| formula | symmetry | case | theory | remark | result | expt. |
|---|---|---|---|---|---|---|
| LaSc2AlO6 | R32 | - | DFT (PBEsol) | - | orientationally averaged effective hole mass (harmonic average) 1.401 mₑ | - |
| fluorite CdF2 | Fm-3m | - | DFT (PBE) | - | compression modulus 94 GPa | bulk modulus 105.4 GPa (fluorite, 295 K, adiabatic, ultrasonic pulse) |
| Cd3Mg3S5Se | #156 | - | WC | - | conduction-band effective mass 0.18 mₑ | - |
| zinc-blende SiGe | F-43m | -1.5% biaxial strain in the (001) plane | SevenNet-0 (machine-learned potential) | without LO-TO splitting | highest phonon wavenumber at q = 0 (without LO–TO splitting) 336 cm^-1 | Si0.5Ge0.5 (diamond-type random alloy, Fd-3m): highest zone-centre phonon 490 cm⁻¹ (film, 300 K, Raman scattering) |
| Na2O | Pn-3m | on the lattice of Ag2O | r2SCAN meta-GGA | - | calculated E_gap 1.2 eV | - |
| defect chalcopyrite HgGa2Se4 | - | +2% (001) biaxial strain, out-of-plane dimension fixed | PET-MAD-S 1.6 (machine-learned potential) | - | strain energy 4.808 meV per atom; direction-averaged in-plane stress σip (positive for tension) 1.401 GPa | - |
| Fe2Ni | #12 | under biaxial strain of -0.5% in the (001) plane | MACE-MPA-0 (machine-learned potential) | - | strain energy 0.283 meV per atom; direction-averaged in-plane stress σip (positive for tension) -0.794 GPa | - |
| BaSrCoNiO5 | #47 | under biaxial strain of -1.5% in the (100) plane | DFT (PBE) | - | net magnetic moment μ 0.5 Bohr magnetons per atom | - |
| 2H-WSe2 | P63/mmc | -0.75% biaxial strain in the (0001) plane | GFN1-xTB (tight binding) | - | strain energy 1.352 meV per atom; direction-averaged in-plane stress σip (positive for tension) -1.525 GPa | - |
| Sr2Fe2OS2F2 | #139 | under uniaxial strain of +1% in the [100] direction | DFT (PBE) | - | net magnetic moment μ 0.9 Bohr magnetons per atom | - |
| CdMg2Bi2 | #164 | - | DFT (PBEsol) | - | cell volume per atom 28 A^3/atom | - |
| CuPt-ordered InP0.5As0.5 | - | - | DFT (PBE) | - | min. optical phonon freq. at Γ (imag. as negative) 47.68 cm^-1 | - |